formula, space group, system, theory, remark, result, lab value
ZrTi2MoN4, "R3m, no. 160", -, r2SCAN, -, density of states N(E) averaged over approximately EF ± 0.2 eV 0.447 states/eV per atom, -
Sn, R-3, -, PBE, -, density of states N(E) averaged over approximately EF ± 0.2 eV 0.189 states/eV per atom, -
CdSnS2, P4/nmm, at 2 GPa, r2SCAN, -, density of states N(E) averaged over approximately EF ± 0.2 eV 0.118 states/eV per atom, -
cubic rhenium trioxide, "Pm-3m, no. 221", ε_biax = +1.5% in the (110) plane, PBEsol, doubtful, density of states N(E) averaged over approximately EF ± 0.2 eV 0.227 states/eV per atom, -
Mn4P, "Pm-3m, no. 221", -, PBEsol, not the ground state, density of states N(E) averaged over approximately EF ± 0.2 eV 0.934 states/eV per atom; spin polarization P close to the Fermi level -2.40 %; largest on-site spin moment 3.910 μB, -
CaAl2Si2, P4mm, -, PBEsol, "doubtful: the k-mesh, or the interpolation on it, may be too coarse", density of states N(E) averaged over approximately EF ± 0.2 eV 0.150 states/eV per atom, -
LaScGe, "I4/mmm, no. 139", -, LDA+SOC, -, density of states N(E) averaged over approximately EF ± 0.2 eV 1.306 states/eV per atom, -
W2CoNi, "Pmmm, no. 47", ε_biax = +1.5% in the (001) plane, PW91, -, density of states N(E) averaged over approximately EF ± 0.2 eV 0.751 states/eV per atom; average Fermi velocity 3.655 10⁵ m/s, -
ordered PdGe0.5Si0.5, "P2_1, no. 4", ε_biax = +2.4% in the (001) plane, PBEsol, -, density of states N(E) averaged over approximately EF ± 0.2 eV 0.341 states/eV per atom; E_strain 7.157 meV/atom; direction-averaged in-plane stress σip (positive for tension) 3.387 GPa, -
VMoCl6, "P-31m, no. 162", ε_biax = +2% in the (10-10) plane, optB88-vdW, -, density of states N(E) averaged over approximately EF ± 0.2 eV 0.605 states/eV per atom; spin polarization P close to the Fermi level 75.66 %; largest on-site spin moment 1.701 μB, -
NiTa2, "Fm-3m, no. 225", +0.8% uniaxial strain parallel to [001], PBEsol, -, density of states N(E) averaged over approximately EF ± 0.2 eV 1.218 states/eV per atom; E_strain 0.457 meV/atom; uniaxial stress σ (positive in tension) 1.221 GPa, -
PdIn, "Pm-3m, no. 221", -1% uniaxial strain parallel to [110], PBEsol, -, density of states N(E) averaged over approximately EF ± 0.2 eV 0.345 states/eV per atom; average Fermi velocity 10.49 10⁵ m/s; E_strain 0.706 meV/atom; uniaxial stress σ (positive in tension) -1.136 GPa, -
Sn2Pb3Si3, P3m1, -, RPBE, -, density of states N(E) averaged over approximately EF ± 0.2 eV 0.152 states/eV per atom, -
ordered Si0.5Ge0.125Sn0.375, "Cm, no. 8", -, LDA, -, density of states N(E) averaged over approximately EF ± 0.2 eV 0.040 states/eV per atom, -
Hf2Au, "I4/mmm, no. 139", -, LDA, -, density of states N(E) averaged over approximately EF ± 0.2 eV 0.379 states/eV per atom; average Fermi velocity 4.790 10⁵ m/s, -
Pt3Ag, "Pm-3m, no. 221", in the unit cell of Pt3Sn, LAK, -, density of states N(E) averaged over approximately EF ± 0.2 eV 0.959 states/eV per atom; average Fermi velocity 3.987 10⁵ m/s, -
Ge3SnC4, P3m1, -, PBEsol, -, density of states N(E) averaged over approximately EF ± 0.2 eV 0.227 states/eV per atom, -
Hf3TaS6Se2, -, "two-dimensional crystal, isotropic in-plane strain of +6%", PBEsol, -, "density of states N(E) averaged over approximately EF ± 0.2 eV 0.427 states/eV per atom; E_strain 69.67 meV/atom; average in-plane stress σ2D (+ tensile, − compressive) 4.587 N/m", -
SrCoAsO2, "P4/mmm, no. 123", -, revPBE, -, density of states N(E) averaged over approximately EF ± 0.2 eV 1.011 states/eV per atom; spin polarization P close to the Fermi level -47.34 %; largest on-site spin moment 1.447 μB, -
α-Ti, P63/mmc, -0.8% biaxial strain in the (10-10) plane, LDA, -, density of states N(E) averaged over approximately EF ± 0.2 eV 1.058 states/eV per atom; average Fermi velocity 2.577 10⁵ m/s; E_strain 1.890 meV/atom; direction-averaged in-plane stress σip (positive for tension) -1.531 GPa, -
Au2Ge2Te5, P-3m1, -, PBE, doubtful, density of states N(E) averaged over approximately EF ± 0.2 eV 0.415 states/eV per atom, -
Y2FeO4, I4/mmm, at 4 GPa, PBEsol, -, density of states N(E) averaged over approximately EF ± 0.2 eV 0.355 states/eV per atom; spin polarization P close to the Fermi level -59.94 %; largest on-site spin moment 2.411 μB, -
PtAuZn2Ge2, "R3m, no. 160", -, LDA, -, density of states N(E) averaged over approximately EF ± 0.2 eV 0.341 states/eV per atom, -
Cu2In3Sn, "Amm2, no. 38", at 1.5 GPa, r2SCAN+D3(BJ), -, density of states N(E) averaged over approximately EF ± 0.2 eV 0.354 states/eV per atom, -
B2 CoFe, Pm-3m, -, r2SCAN+rVV10, -, density of states N(E) averaged over approximately EF ± 0.2 eV 0.331 states/eV per atom; average Fermi velocity 6.847 10⁵ m/s; spin polarization P close to the Fermi level -20.51 %; largest on-site spin moment 3.056 μB, "ordered moment 3.05 μB (ordered CsCl type, for Fe, approximate)"
Na2CoRuO4, "C2/m, no. 12", ε_biax = +0.8% in the (100) plane, PBE, -, density of states N(E) averaged over approximately EF ± 0.2 eV 0.603 states/eV per atom; spin polarization P close to the Fermi level -74.11 %; largest on-site spin moment 2.571 μB; E_strain 1.061 meV/atom; direction-averaged in-plane stress σip (positive for tension) 1.741 GPa, -
ZrCuSiAs, P4/nmm, "+2% biaxial strain in the (001) plane, other dimensions held", r2SCAN, -, density of states N(E) averaged over approximately EF ± 0.2 eV 0.158 states/eV per atom; E_strain 12.53 meV/atom; direction-averaged in-plane stress σip (positive for tension) 6.023 GPa, -
RuPdGe2, "P2_1, no. 4", -, LDA, doubtful, density of states N(E) averaged over approximately EF ± 0.2 eV 0.178 states/eV per atom, -
Ag2AuSn, Fm-3m, -, PBEsol, -, density of states N(E) averaged over approximately EF ± 0.2 eV 0.279 states/eV per atom; average Fermi velocity 10.99 10⁵ m/s, -
Pd3Bi2AlBr2, "I-4m2, no. 119", -, LDA, -, density of states N(E) averaged over approximately EF ± 0.2 eV 0.311 states/eV per atom, -
CaC2-type lanthanum dicarbide, -, at 8 GPa, PBEsol, -, "density of states N(E) averaged over approximately EF ± 0.2 eV 0.312 states/eV per atom; average Fermi velocity 7.880 10⁵ m/s; isotropically averaged Drude plasma energy 6.075 eV; unscreened plasma energy in the basal plane 5.671 eV; bare c-axis plasma frequency ωp,c 6.811 eV; ρ × λ (directional average) 11.78 10⁻¹⁶ Ω m²", -
NiPt, "R-3m, no. 166", -, PBEsol, -, density of states N(E) averaged over approximately EF ± 0.2 eV 1.473 states/eV per atom; average Fermi velocity 3.348 10⁵ m/s; spin polarization P close to the Fermi level -64.59 %; largest on-site spin moment 0.811 μB, "Ni0.5Pt0.5 (alloy, Fm-3m): ordered moment 0.28 μB (for Ni, magnetic diffuse neutron scattering)"